ZrAu3Zn6 (P21/m) by DFT (r2SCAN) → atomic volume 16.6 Å3/atom
BaP2Pd3 (C2/m) by DFT (r2SCAN) → atomic volume 18.5 Å3/atom
KBiZn4O7 (P63mc) by DFT (r2SCAN) → atomic volume 13.2 Å3/atom
EuTiN2 (Pmmn) by DFT (r2SCAN) → atomic volume 13.8 Å3/atom
Mg2Na5Tl4 (P2/m) by DFT (r2SCAN) → atomic volume 27.7 Å3/atom
La2PdPtAl2 (Pmc21) by DFT (r2SCAN) → atomic volume 21.9 Å3/atom
CrH2C4PO4 (Cmce) by r2SCAN+rVV10 → atomic volume 13.6 Å3/atom [experimental value: volume = 14.39 Å³/atom (123 K, diffraction)]
S7Sc3Y2 (C2/m) by DFT (r2SCAN) → atomic volume 20.4 Å3/atom
Ba5Zn (C2/m) by DFT (r2SCAN) → atomic volume 54.6 Å3/atom
CoLuO3Rb (Cmcm) by r2SCAN+U → atomic volume 16.5 Å3/atom
CaGaPdY (F-43m) by DFT (r2SCAN) → atomic volume 22.4 Å3/atom
ClPoSb (P3m1) by r2SCAN+rVV10 → atomic volume 31.6 Å3/atom
Br8Co2Ir (P-1) by r2SCAN+U+rVV10 → atomic volume 26.1 Å3/atom
Co3Ga9Gd2 (Cmcm) by DFT (r2SCAN) → atomic volume 15.6 Å3/atom
CoCuF6Fe (P4_2nm) by r2SCAN+U → atomic volume 11.7 Å3/atom
Co2IrNb (Ama2) by DFT (r2SCAN) → atomic volume 13.2 Å3/atom